DFT results

SevenNet-0 (machine-learned potential) gives InAg [P-6m2, No. 187] (-1% uniaxial strain along [11-20]) a V/N of 21.6 Å3/atom.
DFT (LDA) gives ZnMgSe2 [R-3m, No. 166] a V/N of 19.1 Å3/atom.
DFT-PBEsol gives NbTaN2 [Imm2, No. 44] (+3% biaxial strain in the (001) plane) a longest center-to-vertex distance in the Nb coordination polyhedron of 2.270 Å and a lattice strain Δd/d0 of the (001) planes of -1.327 %.
DFT (LDA) gives Rb2SBr3I3 [R3m, No. 160] a directional harmonic mean hole mass ⟨1/mh*⟩⁻¹ of 0.722 mₑ.
PW91+SOC predicts that Pd4HfCaP4 [C2/m, No. 12] has an average DOS within approximately ±0.2 eV of the Fermi level of 0.296 states/eV per atom.
DFT (LDA) predicts that Bi2AuMg4Sb3 [Pm, No. 6] (-1.2% uniaxial strain along [100]) (remark: doubtful) has an average DOS within approximately ±0.2 eV of the Fermi level of 0.084 states/eV per atom.
SevenNet-0 (machine-learned potential) predicts that Li2MnV3O8 [R3m] (remark: without LO-TO splitting) has a highest optical phonon frequency at Γ of 614 cm^-1.
PET-OMat-S (machine-learned potential) gives HAsTe3 [R-3, No. 148] a formation energy per atom of 0.25 eV atom⁻¹.
r2SCAN+rVV10 gives Ta3HfC2P2 [P3m1, No. 156] an average DOS within approximately ±0.2 eV of the Fermi level of 0.588 states/eV per atom.
HSE06@PBE predicts that AlAgAs2P2 [C2, No. 5] has a calculated bandgap energy of 1.66 eV.
r2SCAN+D3(BJ) gives Mo2SSe2Te [Pm] (-2% uniaxial strain along [010]) a V/N of 20.7 Å3/atom.
DFT (LDA) gives Ta2O5 [Cm] a calculated minimum direct energy gap of 3.035 eV. As measured, Ta2O5 (Amm2) has a band gap of 4.0 eV (powder, diffuse reflectance).
DFT (LDA) predicts that GeSi5C5Sn [P3m1, No. 156] has an average DOS within approximately ±0.4 eV of the Fermi level of 0.146 states/eV per atom.
DFT-PBE gives CSi3 [R-3m, No. 166] a V/N of 14.9 Å3/atom.
CHGNet 0.3.0 (machine-learned potential) gives Pt2Rh [P-3m1, No. 164] (+0.75% biaxial strain in the (0001) plane) a V/N of 15.3 Å3/atom.
PW91 predicts that α-GeTe [R3m, No. 160] has a V/N of 28.0 Å3/atom. As measured, GeTe (Fm-3m) has a volume of 27.16 Å³/atom (diffraction).
PET-MAD-S 1.6 (machine-learned potential) predicts that WSn2SiO8 [R3m, No. 160] (at 2 GPa) has a V/N of 25.4 Å3/atom.
DFT-PBE gives CuIrMn2 [Pmmm, No. 47] (+1.2% uniaxial strain along [100]) a magnetic moment of 0.00 μ_B/atom.
DFT-PBE gives Cd2SO [P4/mmm, No. 123] (+1% biaxial strain in the (110) plane) an average DOS within approximately ±0.2 eV of the Fermi level of 0.014 states/eV per atom, an E_strain of 1.348 meV/atom and a mean in-plane stress σ∥ (positive = tensile) of 1.335 GPa.
LAK gives HfTiS4 [I-4m2] (+1.5% biaxial strain in the (100) plane) a V/N of 23.3 Å3/atom.
DFT-PBE predicts that fluorite-type Al2Cu has a ΘD (elastic) of 480.2 K. Measurements on Al2Cu (I4/mcm) find a Debye temperature of 402 K (single crystal, from elastic constants, pulse-echo-overlap elastic constants at 4.2 K).
vdW-DF predicts that Cu2InGaO4 [C2/m] has an electron effective mass m* of 0.43 mₑ.
DFT (LDA) gives MoTaC2 [R-3m, No. 166] an average DOS within approximately ±0.2 eV of the Fermi level of 0.425 states/eV per atom and an average Fermi velocity of 5.984 10⁵ m/s.
DFT-PBEsol predicts that ZrHf [P-6m2, No. 187] has a V/N of 22.0 Å3/atom.